Simulation summary

Ba2LuHO3 (P4/nmm) / r2SCAN+rVV10 / density: 6.52 g/cm³ / energy above competing phases: -36 meV/atom / cohesive energy: 5.63 eV/atom
orthorhombic Zr2CaN3 (Immm) / r2SCAN+rVV10 / net moment: 0.00 μB/atom
Sc2ZrTaOs3Ir (Pmm2) / r2SCAN / energy of formation: -0.70 eV/atom
monoclinic BiIrSb (P2_1/c) / r2SCAN / density: 12.19 g/cm³ / energy above competing phases: -17 meV/atom / cohesive energy: 4.25 eV/atom
hexagonal MgBaSiO4 (P6_3) / r2SCAN+U ΔSCF, scaled to measurement / estimated energy of Ce³⁺'s lowest 4f-5d absorption: 3.75 eV
rock-salt ZrO (Fm-3m) / r2SCAN / volume: 12.0 Å³/atom; vs experiment: volume 12.33 Å³/atom (diffraction)
Mg2NbN3 (C2/m) / HSE06 / computed least direct gap: 2.17 eV / computed band gap with spin-orbit coupling: 1.76 eV
KAgIn2O4 (P-3m1) / r2SCAN / density: 6.25 g/cm³ / energy above competing phases: -1 meV/atom / cohesive energy: 4.00 eV/atom
Hf2Te11 (Amm2) / r2SCAN+D4 / net moment: 0.00 μB/atom
monoclinic WTiZrN4 (P2/m) / r2SCAN / shear modulus: 145 GPa / Young's modulus: 357 GPa
Ta7S12 (C2/m) / r2SCAN+rVV10 (remark: the magnetic order is undecided) / largest atomic moment: 0.44 μB / magnetisation: 0.00 T / size of the spin polarisation at Fermi level: 0.00 % / lead of parallel spins over the best other order: 0.0 meV per magnetic atom
NbOsAs (F-43m) / r2SCAN / net moment: 0.00 μB/atom
yavapaiite-type BaMoP2O8 / r2SCAN+U / computed band gap: 1.55 eV
monoclinic Nb2Se3 (P2_1/m), (1 0 -1) facet / r2SCAN / surface energy: 0.15 J/m2
CdSb2O6 (P42/mnm), (100) surface / r2SCAN / surface energy: 1.06 J/m2
Ba2Ru2Cu4As5 (I4/mmm) / r2SCAN / bulk modulus: 77 GPa
Bi12PdTa3O27F (P1), (010) surface / r2SCAN / surface energy: 0.57 J/m2
rhombohedral Cu4S3 (R-3m), (0001) facet / the study of adsorption in HSE06 (starting from r2SCAN's structures) / adsorption energy of H by HSE06: -0.26 eV
tetragonal ordered Sn0.025Ge0.625Si0.35 (P-4), (2 0 1) facet / r2SCAN (remark: may be polar) / surface energy: 1.34 J/m2
NaHf5Ti2Si7Te7 (C2/m) / r2SCAN / net moment: 0.00 μB/atom
rhombohedral Ca3C16Cl2 (R-3m) / r2SCAN+rVV10 / shear modulus: 79 GPa / Young's modulus: 197 GPa
wurtzite-derived orthorhombic SnZnN2 (Pna2_1), (1 1 0) facet / r2SCAN / surface energy: 1.56 J/m2
V3O7 (P21/c) / r2SCAN+D4 / exfoliation energy: 18.3 meV/Å²
hexagonal BaTe (P6_3/mmc) / r2SCAN+rVV10 / shear modulus: 17 GPa / Young's modulus: 43 GPa